DFT results

Ge5Si7 [Cm, No. 8] | GGA-PBEsol | computed smallest direct gap: 0.568 eV
CuIr2 [P4/mmm, No. 123] | PET-OMat-S (machine-learned potential) | stiffness matrix element C44: 147.6 GPa
Mo2SSeTe2 [P3m1, No. 156], -0.75% isotropic strain within the (0001) plane | PBE+D3(BJ) | cell parameter a: 3.317 Å | unit-cell parameter c: 13.05 Å | ρ: 7.453 g cm⁻³ | average nearest-neighbor distance: 2.577 Å | minimum first-shell coordination distance d_min of Se: 2.544 Å | longest center-to-vertex distance in the Se coordination polyhedron: 2.544 Å
NiMoTi2 [P4/mmm, No. 123] | EAM (force field) | lowest Γ-point phonon frequency excluding acoustic modes (imaginary reported as negative): 151.3 cm⁻¹
InSc3N4 [Cmmm, No. 65] | GW (G₀W₀@PBEsol) | computed smallest direct gap: 1.727 eV
Bi2CoGeO6 [R3, No. 146], -1.5% isotropic strain within the (0001) plane | LDA | DOS within ~0.2 eV of EF: 0.630 states/eV per atom | spin polarization near the Fermi level: -99.05 % | maximum atom-resolved spin moment: 2.472 Bohr magnetons | energy relative to the unstrained structure: 5.463 meV/atom | average in-plane stress (σxx + σyy)/2 (tensile > 0): -4.729 GPa
AlB2PAs2 [P3m1] | MACE-MPA-0 (machine-learned potential) | stiffness matrix element C44: 38.43 GPa | Voigt-Reuss-Hill Poisson ratio ν_VRH: 0.278 | HV (empirical estimate): 6.855 GPa | speed of sound (longitudinal, polycrystalline): 6.094 km s⁻¹ | speed of sound (shear waves, polycrystal): 3.377 km s⁻¹ | Debye temperature from elastic constants: 444.9 K
AgCrMn3O8 [C2/m] | r²SCAN (remark: doubtful: it includes the strain energy of another functional's geometry) | ΔEf: -1.85 eV atom⁻¹
AuTlSe2 [I-4m2], +0.5% biaxial strain in the (001) plane | optB88-vdW | computed band-gap energy: 0.00 eV
Zr3HfO8 [C2/m, No. 12], under an applied pressure of 8 GPa | GGA-PBEsol | average volume per atom: 10.5 Å³ per atom
In2Ga3AlSb6 [Pmm2], +2.4% biaxial strain in the (100) plane | GGA-PBEsol | average volume per atom: 31.7 Å³ per atom
orthorhombic CaCl2 [Pnnm], -2% biaxial strain in the (100) plane | GGA-PBEsol | computed band-gap energy: 5.33 eV [experimental value: unstrained CaCl2 (Pnnm): band gap 10.5 eV (single crystal, XPS and quantum yield)]
B1 lithium bromide, shear strain of +5.4% between the [001] and [110] directions | GGA-PBE | energy relative to the unstrained structure: 3.664 meV/atom | shearing stress (τ): 1.040 GPa
xenotime YPO4 [I41/amd], +4.5% shear strain between [100] and [001] | GGA-PBEsol | energy relative to the unstrained structure: 5.489 meV/atom | shearing stress (τ): 3.291 GPa
Cd7ZnSe8 [P3m1], +2.4% shear strain between [11-20] and [0001] | Stillinger-Weber (force field) | energy relative to the unstrained structure: 1.319 meV/atom | shearing stress (τ): 0.650 GPa
nickel oxide (NiO) [R-3m, No. 166], -2.4% isotropic strain within the (11-20) plane | MACE-MPA-0 (machine-learned potential) | average volume per atom: 9.3 Å³ per atom [experimental value: unstrained NiO (Fm-3m): volume 9.11 Å³/atom (diffraction)]
pyrochlore Mo2Y2O7 | PET-OMat-S (machine-learned potential) | average volume per atom: 12.7 Å³ per atom [experimental value: volume 12.17 Å³/atom (diffraction)]
CaSrC2O6 [Pmc21, No. 26], +0.75% isotropic strain within the (001) plane | CHGNet 0.3.0 (machine-learned potential) | average volume per atom: 12.9 Å³ per atom [experimental value: unstrained CaSrC2O6 (Pmc21): volume 12.24 Å³/atom (diffraction)]
InAgAu3 [P3m1, No. 156], +2% isotropic strain within the (0001) plane | LDA | cell parameter a: 4.565 Å | unit-cell parameter c: 5.464 Å | ρ: 13.70 g cm⁻³ | average nearest-neighbor distance: 2.698 Å | minimum first-shell coordination distance d_min of Au: 2.664 Å | longest center-to-vertex distance in the Au coordination polyhedron: 3.183 Å
zinc telluride (ZnTe) [R3m, No. 160] | Stillinger-Weber (force field) | average volume per atom: 28.4 Å³ per atom [experimental value: ZnTe (F-43m): volume 28.08 Å³/atom (diffraction)]
AlPtW6 [Pm-3, No. 200] | GGA-PBE (remark: doubtful: it includes the strain energy of another functional's geometry) | ΔEf: -0.05 eV atom⁻¹
SnTiBa2O6 [P4/mmm, No. 123] | r²SCAN | conduction-band effective mass: 0.39 m_e
AlW6Si [Pm-3, No. 200] | SevenNet-l3i5 (machine-learned potential) (remark: without LO-TO splitting) | maximum zone-center phonon frequency (no LO-TO splitting): 350 cm⁻¹
In3CuNi [P3m1, No. 156] | PET-OMat-S (machine-learned potential) | average volume per atom: 18.9 Å³ per atom